DFT results

DFT-LDA run on vanadium tin sulfide (VSnS4) (P3m1) finished: magnetic moment per atom = 0.17 μ_B/atom
AM05 run on calcium zirconium ruthenium oxide (Ca2ZrRuO6) (P4/mmm) (remark: not the ground state; doubtful) finished: magnetic moment per atom = 0.00 μ_B/atom
AM05 run on L10 FeNi (P4/mmm), +2% biaxial strain parallel to (001) finished: magnetic moment per atom = 1.62 μ_B/atom [experiment: unstrained Fe0.5Ni0.5 (alloy, Fm-3m): saturation moment per atom = 1.65 μB (magnetisation)]
revPBE run on In2MnSnTe4 (I-42m) finished: magnetic moment per atom = 0.00 μ_B/atom
DFT-LDA run on lanthanum iron aluminum oxide (La2FeAlO6) (P4/mmm) finished: magnetic moment per atom = 0.23 μ_B/atom
DFT (PBE) run on PtNi2Fe3 (P3m1), on the lattice of CoNi2Fe3 (remark: doubtful: the cells may differ in a second way, such as a distortion that only some of them made, so their differences needn't come from the stated change) finished: magnetic moment per atom = 1.53 μ_B/atom
optB86b-vdW run on Co (Fm-3m) finished: magnetic moment per atom = 1.62 μ_B/atom [experiment: saturation moment per atom = 1.7 μB (close-packed cubic)]
DFT (PBE) run on Ag2MnGeTe4 (I-42m) (remark: not the ground state) finished: magnetic moment per atom = 0.59 μ_B/atom
HSEsol run on LiFePO4 (Fdd2), spins ferromagnetic finished: magnetic moment per atom = 0.57 μ_B/atom [experiment: LiFePO4 (orthorhombic olivine, Pnma): saturation moment per atom = 0.6286 μB (single crystal, in a saturating field, 5 K, pulsed-field magnetization)]
DFT (PBE) run on Co-Cu-Al compound CoCuAl (Imma), under an applied pressure of 8 GPa finished: magnetic moment per atom = 0.28 μ_B/atom
DFT (PBE) run on IrCo3GeSi3 (Pm) finished: magnetic moment per atom = 0.06 μ_B/atom
DFT (PBEsol) run on RuPdGe (P4/nmm), -1.5% biaxial strain in the (001) plane finished: magnetic moment per atom = 0.00 μ_B/atom
PBE+D3(BJ) run on vanadium selenide (VSe2) (P-3m1) finished: magnetic moment per atom = 0.00 μ_B/atom
DFT-LDA run on Fe3Ni5 (Pmm2) finished: magnetic moment per atom = 1.35 μ_B/atom
DFT (PBE) run on lithium iron fluoride (LiFeF4) (I4_1/amd), under an applied pressure of 2.5 GPa (remark: not the ground state) finished: magnetic moment per atom = 0.83 μ_B/atom
DFT (PBE) run on Mn-Pt-Ni compound Mn6PtNi5 (P2/m), -2.4% biaxial strain parallel to (010) finished: magnetic moment per atom = 2.19 μ_B/atom